Ba3PtO4 in Pmm2
functional: the study of doping limits (r2SCAN, against HSE06's band edges)
p-type doping limit above the valence-band top: -0.59 eV
n-type doping limit below the conduction-band bottom: 0.32 eV

Ru3BiSb5 in P21
functional: r2SCAN+rVV10
bulk modulus: 126 GPa

Ga3AlO6 in R-3
functional: hybrid DFT (HSE06)
calculated least direct gap: 5.45 eV
density: 5.91 g/cm³
energy above competing phases: 29 meV/atom
measured: Al0.5Ga1.5O3 (alloy, monoclinic beta, C2/m): band gap = 5.15 eV (film, XPS energy loss onset)

LiHoGe2Te4 in Cmmm
functional: r2SCAN+rVV10
density: 6.33 g/cm³

BaPdSe2 in Cmcm
functional: DFT (r2SCAN)
density: 5.80 g/cm³
energy above competing phases: 24 meV/atom
cohesive energy: 4.16 eV/atom

Pd5Bi2 in C2/m
functional: DFT (r2SCAN)
formation energy: -0.26 eV/atom

BeAl2SnN4 in Pmn21
functional: DFT (r2SCAN)
density: 4.61 g/cm³
energy above competing phases: 38 meV/atom
cohesive energy: 5.21 eV/atom

HfNiSn half-Heusler
functional: r2SCAN+rVV10
volume: 18.5 Å³/atom
measured: volume = 18.76 Å³/atom (diffraction)

Cu4NiMn7O16 in C2221
functional: r2SCAN+U
remark: the magnetic order is undecided
net magnetic moment: 0.75 μB/atom

Na8Ca2Zr26N39 in P1
functional: DFT (r2SCAN)
density: 5.22 g/cm³
energy above competing phases: 39 meV/atom
cohesive energy: 6.26 eV/atom
states at Fermi level: 0.21 per eV per atom

AgMgInSe3 in Cm
functional: r2SCAN+rVV10
formation energy: -0.80 eV/atom

CsRbC2O4 (021) surface in P21/c
functional: r2SCAN+rVV10
remark: perhaps lowered by a distortion
surface energy: 0.33 J/m2

TiBeB (10-14) surface in P63/mmc
functional: DFT (r2SCAN)
work function: 4.36 eV

Cd3ZnO4 in Pmn21
functional: DFT (r2SCAN)
density: 7.59 g/cm³
energy above competing phases: 33 meV/atom
cohesive energy: 3.32 eV/atom
states at Fermi level: 0.01 per eV per atom

Pt4GaAlGe2 in Pm
functional: DFT (r2SCAN)
density: 13.23 g/cm³
energy above competing phases: 9 meV/atom
cohesive energy: 5.31 eV/atom
states at Fermi level: 0.21 per eV per atom

Li3InSb2 (111) surface in I-42d
functional: r2SCAN+rVV10
surface energy: 0.56 J/m2

Ti3AlGeSi4 in Cmcm
functional: DFT (r2SCAN)
calculated band gap: 0.00 eV

NiAs-type BaO
functional: r2SCAN+rVV10 for the defects, against the other code's G0W0 band edges
p-type doping limit above G0W0's valence-band top: 0.30 eV
n-type doping limit below G0W0's conduction-band bottom: -0.52 eV

Rb2BaCr2O8 in R-3m
functional: hybrid DFT (HSE06)
calculated least direct gap: 4.65 eV

CaLa2Al2TiO9 in P3c1
functional: hybrid DFT (HSE06)
calculated least direct gap: 4.86 eV
calculated band gap with spin-orbit coupling: 4.77 eV

Lu2ZnSe4 in R-3m
functional: hybrid DFT (HSE06)
calculated least direct gap: 2.00 eV
calculated band gap with spin-orbit coupling: 1.83 eV

MgMo9Zn7Al18Ge (-221) surface in P1
functional: DFT (r2SCAN)
surface energy: 1.75 J/m2

MgCoTi2O6 in R3
functional: hybrid DFT (HSE06)
largest atomic moment: 2.60 μB
magnetisation: 0.00 T
lead of parallel spins over the best other order: -1 meV per magnetic atom

RbScTeSe in R3m
functional: r2SCAN+rVV10
formation energy: -1.66 eV/atom

BaCaO2 in R-3m
functional: DFT (r2SCAN)
calculated band gap: 2.93 eV

Rh5IrAs3 (031) surface in Imm2
functional: BEEF-vdW, on RPBE's structures
adsorption energy of H by BEEF-vdW: -0.33 eV
adsorption energy of S by BEEF-vdW: -1.00 eV
adsorption energy of H less that of S by BEEF-vdW: 0.67 eV

SrCe2O4 in Fd-3m
functional: DFT (r2SCAN)
density: 5.42 g/cm³
energy above competing phases: 43 meV/atom
cohesive energy: 6.43 eV/atom

Co2HfGe in Fm-3m, compare: mixture
functional: DFT-PBEsol
volume in PBEsol: 13.22 Å³ per atom
formation energy in PBEsol: -0.479 eV per atom
largest moment on an atom in PBEsol: 1.01 μB

Ga17O21N3 in Cm
functional: r2SCAN+rVV10
net magnetic moment: 0.00 μB/atom

Ca27SiC26Se9 in P3m1
functional: B3LYP
formation energy: -0.78 eV/atom

CeHf2N4 in Pnma
functional: DFT (r2SCAN)
volume: 12.8 Å³/atom

Na3Li(C2O4)2 in P1
functional: r2SCAN+rVV10
shear modulus: 20 GPa
Young's modulus: 52 GPa